DFT results

crystal & symmetry & system & observed & method & remark & result \\
\hline
Co4Sn & R-3m & - & - & PBEsol+DMFT & - & largest local d moment surviving at long times in the paramagnet 1.216 Bohr magnetons; maximum instantaneous local moment of a d shell 1.756 Bohr magnetons; mass enhancement m*/m 2.721 \\
ZrS3 & P21/m & +4.5% shear strain between [001] and [010] & - & GFN1-xTB (tight binding) & doubtful: it relaxed to a cell whose proportions differ from the given one's by over 8% & conduction-band effective mass 0.89 mₑ \\
In3Al2As3Sb2 & Imm2 & - & - & DFT (PBEsol) & - & median energy of optical excitations 3.383 eV \\
TiNb3S8 & P-3m1 & -1% biaxial strain in the (0001) plane & - & r²SCAN+D3(BJ) & - & ε⊥ (normal to the (0001) plane) 0.430 % \\
BaSrAl4Se4Te4 & C222 & - & - & DFT (r2SCAN) & - & calculated band-gap energy 2.53 eV \\
ZrGe2 & I4/mmm & - & - & DFT (LDA) & - & average DOS within approximately ±0.2 eV of the Fermi level 0.993 states/eV per atom; mean Fermi velocity ⟨vF⟩ 3.869 10⁵ m/s \\
Y2PdZn & P4/mmm & - & - & r²SCAN+rVV10 & - & average DOS within approximately ±0.2 eV of the Fermi level 0.577 states/eV per atom; mean Fermi velocity ⟨vF⟩ 4.953 10⁵ m/s \\
NpBr3 & P63/m & +0.8% biaxial strain in the (0001) plane & unstrained NpBr3 (P63/m): volume = 29.73 Å³/atom (diffraction) & DFT (PBEsol) & - & average volume per atom 28.8 Å³ per atom \\
MgCo2BiO6 & R3 & at 12 GPa & - & DFT (r2SCAN) & - & relative change in volume ΔV/V0 -5.642 % \\
hexagonal La2O3 & P-3m1 & +3.6% shear strain between [11-20] and [1-100] & La2O3 (C-form, Ia-3): optical gap = 5.6 eV (film, onset of strong absorption, UV absorption edge) & MN12-L & - & calculated minimum direct band gap 4.042 eV \\
Cs3H2F & I4/mmm & - & - & PBEsol+D3 & - & average volume per atom 27.9 Å³ per atom \\
TiMoN2 & Pmm2 & - & - & PET-MAD-S 1.6 (machine-learned potential) & - & frequency of the lowest Γ-point optical mode (negative values denote imaginary frequencies) 244.3 cm-1 \\
Fe7V6 & R-3m & - & - & DFT (PBEsol) & doubtful & density ρ 7.766 g/cc; average nearest-neighbor distance ⟨dNN⟩ 2.352 Å; lattice parameter a 4.586 Å; lattice parameter c 24.53 Å; mean radius of the first coordination shell around the vanadium site 2.692 Å \\
InGa6N3As4 & R3m & - & - & DFT (r2SCAN) & - & density ρ 5.677 g/cc; average nearest-neighbor distance ⟨dNN⟩ 2.160 Å; lattice parameter a 3.721 Å; lattice parameter c 64.03 Å; mean bond length between the N site and its 4 nearest neighbours 2.151 Å \\
HfH2S2 & C2/m & - & - & DSH & - & calculated band-gap energy 2.48 eV \\
Sn4GeSiC2 & Pm & at 8 GPa & - & DFT (r2SCAN) & - & average DOS within approximately ±0.2 eV of the Fermi level 0.208 states/eV per atom \\
ZnS & P3m1 & at 6 GPa & ZnS (P63mc) at ambient pressure: volume = 19.81 Å³/atom (diffraction) & DFT (PBEsol) & - & average volume per atom 18.0 Å³ per atom \\
Ti3Ru & Fm-3m & at 2.5 GPa & - & SCAN & - & average DOS within approximately ±0.2 eV of the Fermi level 0.751 states/eV per atom; mean Fermi velocity ⟨vF⟩ 4.072 10⁵ m/s; spin polarisation of the electronic states near the Fermi level -8.59 %; maximum local spin moment 1.372 Bohr magnetons \\
Co4PdSi5 & P4/m & - & - & hybrid DFT (HSE06) & doubtful & average volume per atom 11.2 Å³ per atom \\
TaNbAu8Ag2 & P4/mmm & - & - & WC & - & average DOS within approximately ±0.4 eV of the Fermi level 0.477 states/eV per atom \\
C8H6N2O2Se4 & P-1 & - & - & HSE06+D3(BJ) & doubtful & conduction-band effective mass 0.73 mₑ \\
KAuF4 & P4/mmm & - & - & SevenNet-0 (machine-learned potential) & - & ΔEf -1.54 eV/atom \\
Ge3Se4 & C2/m & - & - & hybrid DFT (HSE06) & doubtful: it includes the strain energy of another functional's geometry & ΔEf -0.12 eV/atom \\
HfMn3Li8 & P3m1 & - & - & DFT (r2SCAN) & not the ground state & density ρ 3.262 g/cc; average nearest-neighbor distance ⟨dNN⟩ 2.695 Å; lattice parameter a 5.206 Å; lattice parameter c 8.650 Å; mean radius of the first coordination shell around the lithium site 2.820 Å \\
Sc4Si5Ge3 & Cm & - & - & DFT (r2SCAN) & - & density ρ 4.277 g/cc; average nearest-neighbor distance ⟨dNN⟩ 2.609 Å; lattice parameter a 7.542 Å; unit-cell edge length b 7.413 Å; lattice parameter c 7.708 Å; lattice parameter β (conventional cell) 104.1 ° \\
Ti3MoAl2 & P-3m1 & +1.5% uniaxial strain along [0001] & - & r²SCAN+rVV10 & doubtful: the average over energy may be far from the value at the Fermi level itself, and can even change the other way & average DOS within approximately ±0.2 eV of the Fermi level 0.413 states/eV per atom \\
Ta2NbRu3 & P4/mmm & - & - & DFT (PBEsol) & - & average volume per atom 15.6 Å³ per atom \\
TiRuFeGe & F-43m & - & - & r²SCAN+rVV10 & - & ΔEf -0.53 eV/atom \\
InSbS4 & P-1 & - & - & SevenNet-l3i5 (machine-learned potential) & - & Hill-averaged shear modulus GH 6.41 GPa; Young's modulus E in the Hill approximation 16.50 GPa; VRH Poisson's ratio 0.288; polycrystalline longitudinal sound velocity 2.300 km s⁻¹; S-wave velocity of the polycrystalline material 1.256 km s⁻¹; elastic Debye temperature θD 142.9 K \\
C7H5NO5 & P-1 & +0.8% biaxial strain in the (100) plane & - & r²SCAN+rVV10 & doubtful & conduction-band effective mass 3.46 mₑ \\
Fe7Pd & I4/mmm & - & - & DFT (PBEsol) & - & Hill-averaged shear modulus GH 80.64 GPa; Young's modulus E in the Hill approximation 210.0 GPa; elastic modulus C11 291.9 GPa; elastic modulus C12 84.41 GPa; elastic modulus C13 146.5 GPa; elastic modulus C33 253.4 GPa \\
ZnMg5Se4Te2 & P3m1 & - & - & DD-RSH-CAM & - & calculated minimum direct band gap 2.291 eV \\